Calculations on wurtzite CdTe (space group P63mc) (+4.5% shear strain between [0001] and [11-20]) with LDA yield a calculated band-gap energy of 0.4 eV. Experiment gives CdTe (P63mc) a band gap of 1.47 eV (film, UV-Vis absorption). With r2SCAN, we obtain for Ti5As3 (space group #193) a calculated band-gap energy of 0.0 eV. Calculations on Hf5TiRh8In2 (space group #10) (+1.2% (100) biaxial strain) with r2SCAN yield a calculated band-gap energy of 0.0 eV. With HSE06, we obtain for omega-phase Ti (+1% [0001] uniaxial strain, lateral dimensions fixed) a calculated band-gap energy of 0.0 eV. Measurements on unstrained Ti (P63/mmc) find a band gap of 0 eV (a metal, no gap). With PBEsol, we obtain for Hg3ZnS2Se2 (space group #156) (+1% [1-100] uniaxial strain, lateral dimensions fixed) a calculated band-gap energy of 0.0 eV. Calculations on Ge4Sn4S2Te5Se (space group #10) ((001)-plane biaxial strain: +3%, cell clamped out of plane) with LDA yield a calculated band-gap energy of 0.0 eV. With AK13, we obtain for Ag2CoSnS4 (space group #82) (-1% (001) biaxial strain) a calculated band-gap energy of 1.4 eV. Calculations on MoCr4In (space group #216) (lattice parameters set to MoCr4Al values) with optPBE-vdW yield a calculated band-gap energy of 0.0 eV. Calculations on Pb3TeSeI2 (space group Cm) with HSE06 yield a calculated band-gap energy of 1.8 eV. Calculations on Y2Ni2Zn (space group #71) with HSE06 yield a calculated band-gap energy of 0.0 eV. With HSE06, we obtain for InGa3PBi3 (space group #25) a calculated band-gap energy of 0.0 eV. Calculations on Sr2Bi2S7 (space group #74) (at 2 GPa) with r2SCAN yield a calculated band-gap energy of 0.0 eV. Calculations on double perovskite Ba2MgUO6 ((111)-plane biaxial strain: +3%, cell clamped out of plane) with PBEsol yield a calculated band-gap energy of 2.1 eV. Calculations on orthorhombic CsPbBr3 with HSE06@PBE yield a calculated band-gap energy of 3.7 eV. Calculations on NbSnPtS6 (space group #156) (at 1 GPa) with LAK yield a calculated band-gap energy of 0.0 eV. Calculations on Sr2LuFeO6 (space group #225) with r2SCAN (remark: not the ground state) yield a calculated band-gap energy of 0.7 eV. With PBEsol, we obtain for InAl2P3 (space group Imm2) a calculated band-gap energy of 1.4 eV. Calculations on C10Br8 (space group P21/c) with r²SCAN+D3(BJ) yield a calculated band-gap energy of 2.1 eV. Calculations on powellite (CaMoO4) (+4.5% [110]/[001] shear strain) with evGW0@r²SCAN yield a calculated band-gap energy of 6.1 eV. Measurements on unstrained CaMoO4 (I41/a) find a band gap of 4.76 eV (single crystal, optical absorption edge). Calculations on BaGaBO4 (space group #62) with HSE06 yield a calculated band-gap energy of 5.5 eV. With WC, we obtain for CsHgN3O6 (space group #146) ((0001)-plane biaxial strain: -4.5%, cell clamped out of plane) a calculated band-gap energy of 1.6 eV. With BEEF-vdW, we obtain for ZrTa2Ti3Sn3 (space group #38) (lattice parameters set to Hf2ZrTi3Sn3 values) a calculated band-gap energy of 0.0 eV. With HSE06, we obtain for RbMgCuTe2 (space group I-4m2) (+3% uniaxial strain along [110]) a calculated band-gap energy of 2.6 eV. Calculations on MgZnPbMnO6 (space group #146) with PBEsol+SOC yield a calculated band-gap energy of 0.9 eV. With GLLB-SC, we obtain for Cd3Zn2Se3TeS (space group #8) a calculated band-gap energy of 1.0 eV. With M05-2X, we obtain for MgAgAlTe3 (space group #8) a calculated band-gap energy of 4.0 eV. Calculations on In5Al2As3Sb4 (space group R3m) (on the lattice of Ga5Al2As3Sb4) with HSE06 yield a calculated band-gap energy of 0.5 eV. With HSE06, we obtain for TiV2CN2 (space group #139) a calculated band-gap energy of 0.0 eV. Calculations on Nb2PtAl3 (space group #166) with PBEsol+DMFT yield a calculated band-gap energy of 0.0 eV. With TM, we obtain for RuSi (space group #225) a calculated band-gap energy of 0.0 eV. In experiments on RuSi (P213), the band gap is 0.31 eV (activated resistivity). Calculations on BaSrMg2Si2 (space group P4mm) with PBEsol yield a calculated band-gap energy of 0.0 eV. Calculations on HfNb3O8 (space group R-3m) (-2% biaxial strain in the (0001) plane) with HSE06 yield a calculated band-gap energy of 0.0 eV.